Simulation summary

Calculations on elpasolite Rb2KAlF6 with GGA-PBE yield a volume of 17.2 Å³ per atom. Calculations on NaRh2As2 [I4/mmm] with r²SCAN yield a net magnetic moment of 0.00 μB per atom. Calculations on rhombohedral CuCrO2 (cuprous chromite) [R-3m] with r²SCAN yield a mean voltage with Li down to 0.05 V of 1.09 V, a capacity for Li down to 0.05 V of 817 mAh/g and a change of volume with Li down to 0.05 V of 86 %. With r²SCAN, we obtain for rhombohedral Cu1 La1 O6 Tc2 [R32] a volume of 11.7 Å³ per atom. Experimentally, AsI3 (R-3) has a band gap of 2.31 eV (90 K, indirect, optical absorption). Calculations on AsI3 [R-3] with HSE06+D3 yield a computed band gap of 2.77 eV. Calculations on K2NiF4-type Sr2ZrO4 with HSE yield a computed band gap of 4.73 eV. Calculations on trigonal Hf1 Li2 N2 [P-3m1] with r²SCAN yield a shear modulus of 129 GPa and a Young's modulus of 298 GPa. With r2SCAN+rVV10, we obtain for Tl2ReO2F4 [C2/m] a net magnetic moment of 0.00 μB per atom. Calculations on tetragonal F7 K1 Sc2 [I4/mmm] with r²SCAN yield a formation energy of -3.98 eV per atom. Calculations on cubic Re1 V3 [Fm-3m] (element: N) with r²SCAN yield a mean binding energy of the N that fills it of 1.18 eV. With HSE, we obtain for trigonal Cl5 Cu1 Li4 [P3m1] a computed band gap of 4.29 eV. In the lab, Li2O2 (P63/mmc) shows an optical gap of 3.0 eV (powder, 295 K, UV/Vis diffuse reflectance). With HSE, we obtain for Li2O2 [P42/mnm] a computed band gap of 5.41 eV.